First-principles data

1. TiNiCu in Cmcm, orthorhombic: PBEsol DOS near E$_F$ (about ±0.2 eV) 0.941 states/eV per atom
2. Pt$_2$Pd$_3$Si$_4$ in P3m1, trigonal: mBEEF DOS near E$_F$ (about ±0.2 eV) 0.377 states/eV per atom
3. Sc$_4$FeSeS$_2$ in P2/m, monoclinic: r2SCAN+rVV10 DOS near E$_F$ (about ±0.2 eV) 0.164 states/eV per atom
4. PtPd$_2$Te$_3$Se$_3$ in P3m1, trigonal: LAK DOS near E$_F$ (about ±0.2 eV) 0.382 states/eV per atom
5. Ti$_2$Mo$_5$ in C2/m, monoclinic: r2SCAN+SOC DOS near E$_F$ (about ±0.2 eV) 0.730 states/eV per atom
6. Sc5PSe4 in I4/m, at 8 GPa: HSE06 DOS near E$_F$ (about ±0.2 eV) 0.324 states/eV per atom
7. LaIr$_2$AsSi in I4mm, tetragonal: AM05 DOS near E$_F$ (about ±0.2 eV) 0.366 states/eV per atom
8. La2V2C3 in C2/m: SCAN DOS near E$_F$ (about ±0.2 eV) 0.587 states/eV per atom
9. MnGa$_4$ in Im$\bar{3}$m, cubic, +1% biaxial strain in the (110) plane: PBEsol (remark: not the ground state) DOS near E$_F$ (about ±0.2 eV) 0.444 states/eV per atom, near-E$_F$ spin polarization 45.71 %, maximum spin magnetic moment on a single atom 0.605 μ_B, magneto-crystalline anisotropy energy per atom (positive values indicate an easy axis) 0.001 meV/atom, magneto-crystalline anisotropy energy (MAE) per volume (positive values favour an easy axis) 0.007 MJ/m³, μ$_{orb}$ of the most magnetic element -0.006 μ_B; vs lab value: unstrained MnGa4 (cubic PtHg4 type, Im-3m): ordered moment 0.8 μB (for Mn, 1.5 K, neutron powder diffraction)
10. FeCoCd in P3m1: PBEsol DOS near E$_F$ (about ±0.2 eV) 1.101 states/eV per atom, near-E$_F$ spin polarization -64.82 %, maximum spin magnetic moment on a single atom 2.655 μ_B
11. VWGe in P4/nmm, tetragonal: r2SCAN DOS near E$_F$ (about ±0.2 eV) 0.819 states/eV per atom
12. C (carbon) in I4/mmm, tetragonal: vdW-DF3-opt2 DOS near E$_F$ (about ±0.2 eV) 0.401 states/eV per atom, Fermi-surface average of v$_F$ 7.807 10⁵ m/s